Simulation summary

## CuNBr (P-3m1)
r²SCAN+D3 results
E_form: -0.2 eV atom⁻¹

## Te2Cl (#62)
r2SCAN results
E_form: -0.3 eV atom⁻¹

## Y7Te8Br5 (#8)
r²SCAN+rVV10 results
net magnetization: 0.0 μ_B/atom

## Rb3BeCl5 (#225)
r²SCAN+rVV10 results
ρ_calc: 2.47 g cm⁻³
decomposition energy ΔE_d (compound minus competing phases): 80 meV/atom
cohesive energy (E_coh): 3.53 eV atom⁻¹

## tetragonal PbTiO3 (P4mm)
r²SCANh results
atomic volume: 13 Å³/atom
measured: volume 12.63 Å³/atom (diffraction)

## ZrNi2Al3 (#191)
r2SCAN results
shear elastic modulus: 99 GPa
Young's modulus: 244 GPa

## Cs2Pt3S4 (#69), start: r²SCAN
GW (G0W0 from r²SCAN) results
calculated band gap: 2.8 eV

## LaPtSn (#187)
r2SCAN results
net magnetization: 0.0 μ_B/atom

## RbTlO2 (#166)
r²SCAN+rVV10 results
ρ_calc: 8.08 g cm⁻³
decomposition energy ΔE_d (compound minus competing phases): -84 meV/atom
cohesive energy (E_coh): 3.41 eV atom⁻¹

## LuOs2In (#225)
r2SCAN results
ρ_calc: 15.89 g cm⁻³
decomposition energy ΔE_d (compound minus competing phases): 517 meV/atom
cohesive energy (E_coh): 5.57 eV atom⁻¹
electronic density of states at the Fermi level N(E_F): 1.27 per eV per atom

## TlInBr2 (#51)
r2SCAN results
E_form: -0.9 eV atom⁻¹

## TlOCN (#46)
r2SCAN results
E_form: -0.5 eV atom⁻¹

## BaAg2SnTe4 (#23)
HSE06 results
calculated smallest direct gap: 0.30 eV

## BaLa2Se4 (#12)
HSEsol results
calculated band gap: 2.7 eV

## Cs2AgSbCl6 double perovskite (Fm-3m)
HSE06 results
calculated smallest direct gap: 3.26 eV

## V2NiC2 (#139)
r2SCAN results
shear elastic modulus: 149 GPa
Young's modulus: 375 GPa